Computed values

cubic scandium nitride (ScN) [#225], on the lattice of InN
functional: r²SCAN
calculated energy band gap: 0.5 eV
experimental value: unstrained ScN (Fm-3m): band gap = 0.9 eV

tetragonal ordered In0.5Al0.5Sb [#115], -0.75% biaxial strain in the (001) plane
functional: LDA
lowest optical phonon frequency at Γ (imaginary shown as negative): 45.90 1/cm

trigonal hafnium zirconium nitride (HfZr2N3) [#164]
functional: GGA-PBEsol
C33: 440.5 GPa
C44: 206.8 GPa
ħω_p (directional average): 8.244 eV
basal-plane Drude plasma energy ħω_p: 8.352 eV
bare c-axis plasma frequency ω_p,c: 8.023 eV
mean ρ_0 × λ over crystal directions: 7.275 10⁻¹⁶ Ω m²

Hf2RuN3 [I4/mmm]
functional: PET-OMat-S (machine-learned potential)
bulk elastic modulus: 245 GPa

MoSe2, sheet, -0.5% biaxial strain in its plane
functional: GFN1-xTB (tight binding)
remark: without LO-TO splitting
highest Γ-point phonon frequency: 304 1/cm

orthorhombic intermetallic MnFeCo2 [#44], +2.4% biaxial strain in the (001) plane
functional: GGA-PBEsol
longest Fe–neighbour distance in the first coordination sphere: 2.862 Å
strain perpendicular to the (001) plane: -1.464 %

trigonal ordered GaTe0.25Se0.25S0.5 [#156]
functional: r2SCAN+rVV10
electron effective mass: 0.16 m0

trigonal ordered GaP0.5As0.5 [#156], on the lattice of In2PAs
functional: HSE
calculated lowest direct bandgap: 0.155 eV
experimental value: GaP0.5As0.5 (alloy, F-43m): smallest direct gap = 2.04 eV (polycrystal, 1e+17 carriers per cm³, 300 K, electroreflectance)

orthorhombic Na2SO4 [#63]
functional: r²SCAN
remark: without LO-TO splitting
highest Γ-point phonon frequency: 1202 1/cm
experimental value: Na2SO4 (thenardite, Fddd): highest zone-centre phonon = 1154 cm⁻¹ (Raman spectroscopy)

hexagonal close-packed Rh, -0.5% uniaxial strain along [0001]
functional: MEAM (force field)
strain energy: 0.495 meV/atom
axial stress under uniaxial loading (tensile positive): -2.365 GPa

rhombohedral ordered Ba0.5Ca0.5FCl [#160]
functional: GGA-PBEsol
remark: doubtful
hole effective mass (harmonic mean over directions): 4.118 m0

orthorhombic ordered Si0.5Sn0.5 [#38]
functional: GGA-PBE
DOS within ~0.2 eV of E_F: 0.416 states/eV per atom

hexagonal tungsten rhenium sulfide (WReS4) [#187], at 1.5 GPa
functional: PW91
DOS within ~0.2 eV of E_F: 0.585 states/eV per atom
spin polarization near E_F: 4.87 %
maximum local spin moment: 0.114 μ_B

alpha-quartz GeO2, +1.2% biaxial strain in the (0001) plane
functional: LDA
calculated energy band gap: 3.3 eV
experimental value: unstrained GeO2 (hexagonal, quartz type, P3121): band gap = 6.6 eV

HfVAlC [P3m1], P3m1 order with 50% unlike pairs
functional: MACE-MPA-0 (machine-learned potential)
ΔE_f: -0.5 eV/atom

orthorhombic Pb2SnSe2Te [#44]
functional: PET-MAD-S 1.6 (machine-learned potential)
mean atomic volume: 31 Å³ per atom

InPO3 [R3m]
functional: LDA
hole effective mass (harmonic mean over directions): 0.936 m0
C11: 173.3 GPa
C12: 57.91 GPa
C13: 76.19 GPa
C33: 235.0 GPa

monoclinic InGaSe2Te [#8]
functional: r²SCAN
DOS within ~0.2 eV of E_F: 0.164 states/eV per atom

orthorhombic tantalum oxide (Ta2O5) [#25], +1.5% uniaxial strain along [010]
functional: PET-MAD-S 1.6 (machine-learned potential)
strain energy: 1.817 meV/atom
axial stress under uniaxial loading (tensile positive): 2.971 GPa

triclinic hafnium vanadium selenide (HfV3Se8) [#1], on the lattice of HfZr3Se8
functional: GGA-PBE
magnetic moment per atom: 0.3 Bohr magnetons per atom

tetragonal iron cobalt zinc carbide (Fe3Co3Zn2C2) [#99], +2% biaxial strain in the (001) plane
functional: r²SCAN
magnetic moment per atom: 1.0 Bohr magnetons per atom

monoclinic ordered HgS0.25Se0.75 [#8]
functional: GGA-PBE
ρ: 7.441 g/cm³
mean nearest-neighbour distance: 2.661 Å
a: 16.23 Å
b-axis lattice constant: 4.388 Å
c: 7.594 Å
conventional unit cell angle β: 117.9 °

ZnTe [F-43m]
functional: PBEsol+D3(BJ)
remark: without LO-TO splitting
highest Γ-point phonon frequency: 198 1/cm
experimental value: highest zone-centre phonon = 177 cm⁻¹ (zinc blende, single crystal, 300 K, off-resonance Raman)

InBNAs [R3m], on the lattice of InBNP
functional: HSE
calculated energy band gap: 0.4 eV

tetragonal rubidium zinc arsenide (RbZn4As3) [#123], -0.75% biaxial strain in the (001) plane
functional: PET-OMat-S (machine-learned potential)
strain energy: 0.596 meV/atom
mean in-plane stress σ_∥ (positive = tensile): -0.535 GPa

HfTiSe2Te2, sheet, +2% biaxial strain in its plane
functional: GGA-PBE
remark: doubtful
DOS within ~0.2 eV of E_F: 0.258 states/eV per atom

Hf3Ti2NbN6 [Amm2], +4.5% uniaxial strain along [100]
functional: optB88-vdW
DOS within ~0.4 eV of E_F: 0.413 states/eV per atom
strain energy: 32.57 meV/atom
axial stress under uniaxial loading (tensile positive): 19.66 GPa

NiS [P63/mmc]
functional: GGA-PBEsol
DOS within ~0.4 eV of E_F: 0.998 states/eV per atom

InGa2AlAs4 [R3m], -1% uniaxial strain along [0001]
functional: GFN1-xTB (tight binding)
mean atomic volume: 24 Å³ per atom

Sn2PbSi [P-4m2]
functional: BLYP
C33: 48.42 GPa
C44: 23.14 GPa
polycrystalline Poisson's ratio ν (Hill average): 0.256
polycrystalline longitudinal sound velocity: 3.208 km/s
S-wave velocity of the polycrystalline material: 1.836 km/s
Debye temperature from elastic wave velocities: 182.7 K

orthorhombic Cu3PS4 [#26]
functional: GGA-PBEsol
DOS within ~0.4 eV of E_F: 0.459 states/eV per atom
energy relative to the ordered Pmn21 structure: 127.4 meV/atom

hexagonal intermetallic CoAg2Cu [#187]
functional: GGA-PBE
remark: doubtful
DOS within ~0.2 eV of E_F: 0.695 states/eV per atom